We ran rVV10 on Hf3Se4Te2 in P-3m1 and found that its volume is 27.6 Å³/atom.

We ran WC on Ge5Si3C6 in Cm and found that its density of states within about 0.4 eV of the Fermi level is 0.100 states/eV per atom.

We ran r2SCAN on CsTlTeSe4 in Cm (remark: without LO-TO splitting) and found that its highest zone-center phonon frequency is 259 cm-1.

We ran HSE06 on BeMg3TeS3 in R3m (remark: without LO-TO splitting) and found that its highest zone-center phonon frequency is 482 cm-1.

We ran r2SCAN+D3(BJ) on LaPtI in P-3m1 ((0001)-plane biaxial strain: +2.25%) and found that its energy relative to the unstrained cell is 7.052 meV/atom and its mean in-plane stress, positive in tension is 1.576 GPa.

When In5As2P3 in R3m is calculated with r2SCAN+D3(BJ)-ATM, the calculated smallest direct gap is 0.504 eV. When In5As2P3 (alloy, F-43m) is measured, the band gap is 0.93 eV (film, 4 K, photoluminescence).

When K2MgSiS4 in I-42m is calculated with PBEsol, the formation energy is -1.20 eV/atom.

When CaAlGa3O7 in P1 is calculated with r2SCAN, the static dielectric constant is 9.5.

When MgY3C in Pm-3m (+3% uniaxial strain along [110]) is calculated with HSE06, the density of states within about 0.2 eV of the Fermi level is 0.900 states/eV per atom, the energy relative to the unstrained cell is 7.689 meV/atom and the uniaxial stress, positive in tension is 3.143 GPa.

When Cu3AsSe4 in P-43m (under 1.5 GPa) is calculated with vdW-DF3-opt2, the density of states within about 0.2 eV of the Fermi level is 0.425 states/eV per atom.

We ran PBEsol on Mg2CdZn2S5 in I-4m2 and found that its bulk modulus is 66 GPa.

When La3Au3SbP2H3 in R3 is calculated with HSE06, the lowest optical phonon at the zone centre (negative if imaginary) is 55.14 cm⁻¹.